Calculated properties

- titanium oxyfluoride in P4/mmm, #123, under 3 GPa pressure: HSE06 computed band gap 3.84 eV; vs measured: TiOF2 (cubic, Pm-3m) at ambient pressure: band gap 2.97 eV (powder, UV-Vis diffuse reflectance)
- wurtzite cadmium selenide, under biaxial strain of +0.75% in the (0001) plane: Stillinger-Weber (force field) lowest optical-branch frequency at the BZ center (negative for an imaginary mode) 73.63 cm^-1
- K4ZnP2 in C2221, #20, under biaxial strain of +1.5% in the (001) plane: RPBE (remark: doubtful) harmonic mean of the directional hole effective masses 1.521 m_e
- Sc2InAlN4 in P2/m: PBE formation energy per atom -1.07 eV/atom
- HfTa2C3 in Immm, #71, under biaxial strain of +1.5% in the (001) plane: PBEsol cell volume per atom 11.6 Å3/atom
- K6ZnSe4 in P63mc, #186, under biaxial strain of +0.75% in the (0001) plane: PET-OMat-S (machine-learned potential) cell volume per atom 33.7 Å3/atom
- cobalt(II) iodide in P4/mmm, #123: SCAN (remark: not the ground state; doubtful: it includes the strain energy of another functional's geometry) formation energy per atom 0.15 eV/atom; vs measured: CoI2 (P-3m1): formation enthalpy -88.7 kJ/mol, or -0.306 eV/atom (298 K)
- BPO4 in I222, +3% uniaxial strain along [100], other dimensions held: HSE06@PBE computed band gap 7.58 eV